Computed values

* orthorhombic CN [Pnnm], B atom occupying a N lattice site, 1 in every 16 substituted: DSH computed widest gap near the Fermi level 3.199 eV, computed gap between filled and empty levels 3.199 eV
* scheelite-type BaWO4 [I41/a], Rb substituting for Ba, 1 in 4: HSE computed widest gap near the Fermi level 5.697 eV, computed gap between filled and empty levels 0.159 eV, net spin moment of the cell 1 μB, largest spin moment on one atom 0.198 μB
* Ca2OsInO6 [P21/c], Al substituting for In, 1 in 4: HISS (remark: not the ground state) computed widest gap near the Fermi level 2.987 eV, computed gap between filled and empty levels 2.987 eV, net spin moment of the cell 12 μB, largest spin moment on one atom 1.756 μB
* monoclinic In8Te3Se3S2 [Pm], neutral S-on-Se antisite defect (site 3 of 3), calculated in a cell of 32 atoms: DD-r²SCANH computed widest gap near the Fermi level 1.421 eV, computed gap between filled and empty levels 1.421 eV
* GdNbO4 [C2/c], Au substituting for Nb, 1 in 4: r²SCANh computed widest gap near the Fermi level 2.696 eV, computed gap between filled and empty levels 2.696 eV, net spin moment of the cell 28 μB, largest spin moment on one atom 6.940 μB; vs experimental value: GdNbO4 (C2/c): optical gap 4.93 eV (from a fit that allows for excitons, at an unstated temperature, by diffuse reflectance, on a powder)
* monoclinic In2Ga2Se3Te [Pm]: r²SCAN+rVV10 computed widest gap near the Fermi level 0.694 eV, computed gap between filled and empty levels 0.694 eV
* wurtzite beryllium monoxide: r²SCAN0 computed widest gap near the Fermi level 10.90 eV, computed gap between filled and empty levels 10.90 eV; vs experimental value: band gap 10.5 eV (300 K, average over anisotropy)
* 3R graphite (carbon), substitutional Li, 1 in every 50 substituted: HSE12s computed widest gap near the Fermi level 0.484 eV, computed gap between filled and empty levels 0.484 eV, net spin moment of the cell 3 μB, largest spin moment on one atom 0.390 μB; vs experimental value: undoped C (diamond, Fd-3m): band gap 5.48 eV (CVD)